Calculated properties

rock-salt InN (Fm-3m, cubic)
functional: PBE
G_Hill: 92.79 GPa
VRH Young's modulus: 233.1 GPa
c11: 248.0 GPa
c12: 114.8 GPa
c44: 115.8 GPa
VRH Poisson's ratio: 0.256

monoclinic Al2InO6Sc (Cm, monoclinic)
functional: MACE-MPA-0+D3(BJ) (machine-learned potential)
G_Hill: 73.01 GPa
VRH Young's modulus: 189.7 GPa
VRH Poisson's ratio: 0.299
vL (polycrystal): 7.592 km s⁻¹
polycrystalline shear wave velocity: 4.066 km s⁻¹
Debye temperature derived from elastic moduli: 596.4 K

tetragonal O5RuW (P4/nmm, tetragonal)
functional: MACE-MPA-0 (machine-learned potential)
remark: doubtful: it relaxed to a cell whose proportions differ from the given one's by over 8%
G_Hill: 39.10 GPa
VRH Young's modulus: 102.2 GPa
frequency of the highest optical mode at Γ in the computed cell: 1013 cm^-1
ΔE vs. I4mm order: -70.25 meV per atom
VRH Poisson's ratio: 0.307

monoclinic In3Mn2Rh2Sb (Pm, monoclinic)
functional: MACE-MPA-0 (machine-learned potential)
G_Hill: 30.39 GPa
VRH Young's modulus: 81.45 GPa
frequency of the highest optical mode at Γ in the computed cell: 182.6 cm^-1

CuAu-type GaInP2
functional: GFN1-xTB (tight binding)
G_Hill: 33.34 GPa
VRH Young's modulus: 86.66 GPa
c11: 123.5 GPa
c12: 35.22 GPa
c13: 56.94 GPa
c33: 102.7 GPa

orthorhombic Pb2SeSn2Te3 (Pmmm, orthorhombic)
functional: MACE-MPA-0 (machine-learned potential)
G_Hill: 20.50 GPa
VRH Young's modulus: 52.30 GPa
VRH Poisson's ratio: 0.276
vL (polycrystal): 3.068 km s⁻¹
polycrystalline shear wave velocity: 1.707 km s⁻¹
Debye temperature derived from elastic moduli: 176.7 K

Sn2SiGeO8 (Cmmm)
functional: rigid-ion Morse (force field)
G_Hill: 130.4 GPa
VRH Young's modulus: 333.9 GPa

Ba3Fe2O6 (I4/mmm)
functional: rigid-ion Morse (force field)
G_Hill: 37.60 GPa
VRH Young's modulus: 99.76 GPa
c11: 138.3 GPa
c12: 116.7 GPa
c13: 50.57 GPa
c33: 156.4 GPa

cubic O3W
functional: r2SCAN+SOC
G_Hill: 137.9 GPa
VRH Young's modulus: 350.7 GPa
c11: 667.6 GPa
c12: 50.75 GPa
c44: 74.89 GPa

orthorhombic N2NbTa (Imm2, orthorhombic)
functional: PBEsol
G_Hill: 259.1 GPa
VRH Young's modulus: 623.6 GPa
VRH Poisson's ratio: 0.204
vL (polycrystal): 7.708 km s⁻¹
polycrystalline shear wave velocity: 4.702 km s⁻¹

MgS2 (R-3m)
functional: SevenNet-l3i5 (machine-learned potential)
G_Hill: 10.98 GPa
VRH Young's modulus: 30.87 GPa
VRH Poisson's ratio: 0.405
vL (polycrystal): 5.436 km s⁻¹
polycrystalline shear wave velocity: 2.170 km s⁻¹
Debye temperature derived from elastic moduli: 265.3 K

NbP (I41md)
functional: PET-OMAD-S (machine-learned potential)
G_Hill: 93.23 GPa
VRH Young's modulus: 237.9 GPa
c11: 290.2 GPa
c12: 153.2 GPa
c13: 121.1 GPa
c33: 237.1 GPa
measured: C11 = 350 GPa (tetragonal non-centrosymmetric, single crystal, 77 K, ultrasound pulse-echo), C33 = 280 GPa (tetragonal, 1.8 K, ultrasound pulse-echo with density)